Computed values

Compound	Space group	System	Method	Remark	Result	measured
Ag7AuIn2Sb	Cm	-	DFT-r2SCAN	-	density of states within about 0.4 eV of the Fermi level 0.286 states/eV per atom	-
palladium monotelluride	Fm-3m	+0.5% (001) biaxial strain	r²SCAN+rVV10	-	volume 22 Å³ per atom	unstrained PdTe (P63/mmc): volume 21.17 Å³/atom (diffraction)
Nb2RuCu3	P63/mmc	in the Nb2RuAl3 lattice	PET-OMat-S (machine-learned potential)	-	shear modulus (Hill average) 18.47 GPa; Young's modulus (Hill average) 52.47 GPa; elastic constant C11 108.3 GPa; elastic constant C12 101.3 GPa; elastic constant C13 107.9 GPa; elastic constant C33 189.6 GPa	-
dimorphite (As4S3)	Pnma	+1% biaxial strain in the (001) plane	SevenNet-0+D3(BJ) (machine-learned potential)	doubtful: it relaxed to a cell whose proportions differ from the given one's by over 8%	volume 24 Å³ per atom	unstrained As4S3 (Pnma): volume 26.08 Å³/atom (diffraction)
La2TaN3O	Immm	-	MACE-MPA-0 (machine-learned potential)	-	formation energy -1.9 eV per atom	-
Te2O2SeS	Pm	-2% biaxial strain in the (001) plane	CAM-B3LYP	-	theoretical smallest direct gap 5.338 eV; median energy of the optical transitions 7.909 eV	-
NbW2O6	P42/mnm	-	DFT-r2SCAN	-	formation energy -2.3 eV per atom	-
CS14	R-3m	-	r²SCAN+rVV10+SOC	-	mean electron effective mass 0.56 electron masses	-
BaFI	P4/nmm	in the BaFBr lattice	DFT-PBEsol	-	mean distance to the nearest neighbour 2.873 Å; mean distance from the I site to its 9 nearest neighbours 3.439 Å	-
ZrFeS2	Pmma	-	DFT-PBEsol	not the ground state	volume 15 Å³ per atom	-
Pb5ZnSe6	C2/m	uniaxial strain ε = +3% along [001]	DFT-PBEsol	-	volume 27 Å³ per atom	-
Ga2B3N5	Cm	-	PET-MAD-S 1.6 (machine-learned potential)	-	formation energy -0.8 eV per atom	-
MoCo2Ti	I4/mmm	-	DFT-r2SCAN	-	density of states within about 0.2 eV of the Fermi level 1.100 states/eV per atom; mean Fermi velocity 3.349 10⁵ m/s	-
Au7Ge	Fm-3m	-	PET-OMAD-S (machine-learned potential)	-	longitudinal speed of sound in a polycrystal 2.983 km/s; transverse speed of sound in a polycrystal 0.626 km/s; elastic Debye temperature 82.72 K	-
YFeIrSi2	I-4m2	-2% (001) biaxial strain	DFT-PBEsol	-	volume 15 Å³ per atom	-
In3GaPAs3	Cm	-	PBEsol+D3	-	theoretical band gap 0.0 eV	-
TiMoReS6	P3m1	at 1 gigapascals	HISS	-	net magnetic moment 0.1 μB per atom	-
monoclinic lanthanum tantalate	P21/c	-	MACE-MPA-0 (machine-learned potential)	-	volume 14 Å³ per atom	volume 13.63 Å³/atom (diffraction)
Co3Pd2Fe3	P3m1	-	DFT-PBEsol	-	volume 12 Å³ per atom	-
LiGaMn2O6	R3	alternating spin-up and spin-down (0001) planes	LMBJ	-	net magnetic moment 0.0 μB per atom	-
BaMgAg2Al	I-4m2	+1% uniaxial strain along [110]	DFT-r2SCAN	-	mean transverse strain -0.397 %	-
VSn3S8	P3m1	-	vdW-DF-cx	-	density of states within about 0.4 eV of the Fermi level 0.250 states/eV per atom; spin polarisation near the Fermi level 78.67 %; largest spin moment on one atom 1.209 μB	-
ZnAl2GeN4	I-42m	-	optPBE-vdW	-	theoretical smallest direct gap 2.721 eV	-
C5H12N2S	P21/c	at 2 gigapascals	rVV10	doubtful: the cell isn't fully relaxed	lowest optical phonon at the zone centre (negative if imaginary) 48.11 cm⁻¹	-